{"compound": "orthorhombic Mn4RbAsSe3", "space_group": "#38", "method": "r2SCAN", "D_calc [g/cm³]": 3.97, "E_coh [eV per atom]": 3.59}
{"compound": "Y3ScIn4", "space_group": "Im-3m", "method": "PBE", "cell volume per atom [Å3/atom]": 26}
{"compound": "orthorhombic manganese tetraboride", "space_group": "#71", "method": "r2SCAN", "magnetic moment per atom [Bohr magnetons per atom]": 0.0}
{"compound": "monoclinic copper vanadium oxide (Cu2V4O11)", "space_group": "#12", "method": "r2SCAN", "formation enthalpy [eV per atom]": -2.1}
{"compound": "RaMnBiSb", "space_group": "I4/mmm", "method": "r2SCAN", "maximum atomic magnetic moment μ_max [μB]": 4.25, "spontaneous magnetization [T]": 0.00, "absolute spin polarisation at the Fermi level [%]": 0.0, "min(E_non-FM) − EFM [meV per magnetic atom]": -272.8}
{"compound": "monoclinic calcium lutetium oxide (Ca5Lu4O11)", "space_group": "#12", "method": "r2SCAN", "magnetic moment per atom [Bohr magnetons per atom]": 0.0}
{"compound": "TlSe-type GaInSe2", "space_group": "#140", "method": "r2SCAN", "D_calc [g/cm³]": 5.45, "decomposition energy (negative if stable) [meV/atom]": 100, "E_coh [eV per atom]": 3.16}
{"compound": "cubic lithium copper germanide (Li2CuGe)", "space_group": "#216", "method": "r2SCAN", "D_calc [g/cm³]": 4.83, "decomposition energy (negative if stable) [meV/atom]": -24, "E_coh [eV per atom]": 3.06, "total density of states (TDOS) at EF [per eV per atom]": 0.25}
{"compound": "LaVOS2", "space_group": "Pnma", "method": "r2SCAN", "formation enthalpy [eV per atom]": -2.4}
{"compound": "tetragonal barium lanthanum manganese sulfide (BaLa2MnS5)", "space_group": "#140", "method": "r2SCAN", "maximum atomic magnetic moment μ_max [μB]": 3.99, "spontaneous magnetization [T]": 0.00, "min(E_non-FM) − EFM [meV per magnetic atom]": -25, "experiment": "ordered moment = 4.21 μB (for Mn, at 7 K, by neutron diffraction, on a powder)"}
{"compound": "orthorhombic Mg-Fe-Co compound MgFeCo", "space_group": "#74", "method": "PBE", "formation enthalpy [eV per atom]": 0.0}
{"compound": "NbMnZn", "space_group": "P-62m", "method": "r2SCAN", "maximum atomic magnetic moment μ_max [μB]": 3.34, "spontaneous magnetization [T]": 0.53, "absolute spin polarisation at the Fermi level [%]": 36, "min(E_non-FM) − EFM [meV per magnetic atom]": 69.2}